Simulation summary

Crystal; Symmetry; System; Functional; Result; lab value
fcc elemental tin; -; -; PET-OMat-S (machine-learned potential); V/N 28 Å³ per atom; Sn (I41/amd): volume 27.06 Å³/atom (298 K, diffraction)
Ge3Sn; P21/m; -; GFN1-xTB (tight binding); V/N 26 Å³ per atom; -
zirconium tritelluride; P2₁/m, No. 11; -; r2SCAN+D3(BJ); DOS within ~0.2 eV of EF 0.289 states/eV per atom; -
Mn₂S₃O₉; P6₃/m, No. 176; -; PBE+U; total magnetic moment per atom 0.6 μB/atom; -
Pb₄Nb₂C₃Ge₃; P3m1, No. 156; -; DFT-LDA; calculated bandgap energy 0.0 eV; -
rock-salt cadmium monosulfide; Fm3̄m, No. 225; -; MACE-MPA-0 (machine-learned potential); V/N 21 Å³ per atom; CdS (F-43m): volume 24.81 Å³/atom (diffraction)
Ca₃AsSb; Pm3̄m, No. 221; uniaxially strained by +1.2% along [110]; PET-OMat-S (machine-learned potential); "strain energy 0.659 meV/atom; uniaxial stress σ (positive in tension) 0.535 GPa"; -
RuCo2Si6; P-3m1; +1.5% uniaxial strain along [0001]; GGA-PBEsol; strain averaged over the two transverse directions -0.506 %; -
Al4B3P7; Cm; +0.5% biaxial strain in the (001) plane; PET-OMAD-S+D3(BJ) (machine-learned potential); V/N 16 Å³ per atom; -
AlTlPAs; R3m, No. 160; -; PET-OMAD-S (machine-learned potential); "VRH shear modulus G 29.17 GPa; VRH Young's modulus 75.41 GPa; elastic stiffness c11 106.9 GPa; elastic stiffness c12 41.71 GPa; elastic stiffness c13 33.02 GPa; elastic stiffness c33 116.4 GPa"; -
intermetallic MgAg₂; C2/c, No. 15; -; PET-OMAD-S (machine-learned potential); total energy with respect to the C2/m structure -61.91 meV/atom; -
TiMoSi4; Amm2; -; GGA-PBEsol; DOS within ~0.2 eV of EF 0.613 states/eV per atom; -
ditantalum pentoxide; Pmm2, No. 25; -; GGA-PBE; V/N 12 Å³ per atom; Ta2O5 (Pmmm): volume 12.73 Å³/atom (diffraction)
GaBP₂; P3̄m1, No. 164; -; r2SCAN+rVV10; V/N 14 Å³ per atom; -
cubic lanthanum aluminium oxide; Pm3̄m, No. 221; -; GGA-PBEsol; effective mass of electrons 0.56 m0; -
LiLaBr₄ (lithium lanthanum bromide); R3̄m, No. 166; -; PBE+D3(BJ); calculated bandgap energy 1.9 eV; -